- Ga₄Si₂As₂TeSe₃ (space group P3m1, No. 156): hybrid DFT (HSE06) calculated least direct gap 1.51 eV
- Pt4SeS3 (space group P-42m): DFT (r2SCAN) density 10.22 g/cm³, energy above competing phases 22 meV/atom, cohesive energy 4.75 eV/atom
- Ga₂CrV (space group I4/mmm, No. 139): DFT (PBEsol) shear modulus 68 GPa, Young's modulus 174 GPa
- RbGeCl₃ (space group Pnma, No. 62): DFT (r2SCAN) volume 27.8 Å³ per atom [measured: RbGeCl3 (P21/m): volume 30.86 Å³/atom (diffraction)]
- TeSeO₄ (space group C2, No. 5): hybrid DFT (HSE06) electronic permittivity 4.14, lowest optical vibration at Γ 34 cm⁻¹, highest vibration at Γ, with the longitudinal shift 840 cm⁻¹
- NbCaN₂ (space group R3̄m, No. 166): r²SCAN, from the Fermi surface mean plasma frequency 4.98 eV
- Ru₆Zr₂B (space group Fm3̄m, No. 225), (110) face: DFT (PBEsol) work function 4.25 eV
- AuPt₂Ba₂ (space group Immm, No. 71): anisotropic Eliashberg theory in r²SCAN superconducting temperature by anisotropic Eliashberg theory in r2SCAN 0.3 K
- Cu2SiO4 (space group I41/amd), temperature: 300: Boltzmann equation in the hybrid HSE06 (remark: without scattering by spins) mean lattice thermal conductivity at 300 K by the Boltzmann equation in HSE06 19.12 W/(m K), lattice thermal conductivity in HSE06 at 300 K in the worst direction 5.57 W/(m K), ratio of the lattice thermal conductivity in HSE06 at 300 K in the best direction to that in the worst 4.7
- CaPb4Te5 (space group I4/m), temperature: 600, bands: hse06, carriers: holes, doping: 19: AMSET without the carriers' screening of phonons (r²SCAN's bands fitted to HSE06's, with spin-orbit coupling) Seebeck coefficient with 10¹⁹ holes per cm³ at 600 K by AMSET 388 μV/K, peak power factor with holes at 600 K by AMSET 24.7 μW/(cm K²), peak power factor with holes at 600 K by AMSET along the best axis 25.1 μW/(cm K²), ratio of the best axis's peak power factor with holes at 600 K by AMSET to the worst axis's at that doping 1.1, peak figure of merit with holes at 600 K for an assumed lattice 0.97
- CuMgP (space group F4̄3m, No. 216): DFT (r2SCAN) volume 16.2 Å³ per atom
- Li2Pd2H3 (space group P4/mmm): DFT (PBEsol) bulk modulus 104 GPa